compound	space group	case	theory	theoretical smallest direct gap [eV]	lab value
3R-MoS2	R3m	-	HSE06@PBE	2.282	-
In2PSb(11-20) surface	P3m1	8.9 Å slab	HSE06+D3(BJ)	1.650	-
ZnMgSe2	R3m	-	HSE06@PBE	2.473	-
MgGeO2(001) surface	Pnma	10.1 Å slab	PBE0@PBE	3.487	-
monoclinic NaOH(010) surface	-	8.4 Å slab	HSE06@PBE	4.343	-
HfSn2S5Se	Cm	sheet, 1 layer	HSE06@PBE	2.086	-
SnGeSi4(010) surface	Cm	6.0-Å-thick slab passivated with hydrogen	WC	1.426	-
InGaP2	P3m1	(11-20) surface, 4.0 Å film	HSE06	2.738	bulk Ga0.5In0.5P (alloy, F-43m): band gap = 1.9 eV (298 K, direct, random alloy (disordered Ga/In))
Al6P4SbAs(010) surface	Cm	11.9 Å slab	PBE	1.113	-
AlYO3(11-20) surface	R-3c	10.6 Å slab	PBE0@PBE	6.412	-
CdZn4S4Te	R3m	(010) surface, 4.0 Å film	PBE	2.502	-
rutile-type ZrO2	-	-	HSE06@PBE	5.626	ZrO2 (monoclinic, P21/c): smallest direct gap = 5.3 eV (electron energy loss spectroscopy)
rocksalt KH	-	-	HSE06	4.525	-
wulfenite (MoPbO4)	-	(001) surface plane, 6.0 Å slab	HSE06@PBE	4.511	-
clinopyroxene MgGeO3	C2/c	-	HSE06	4.458	MgGeO3 (Pbca): optical gap = 5.68 eV (polycrystal, 295 K, diffuse reflectance)
diamond (C)	-	-	r2SCAN+rVV10	5.817	smallest direct gap = 7.4 eV (diamond, 298 K)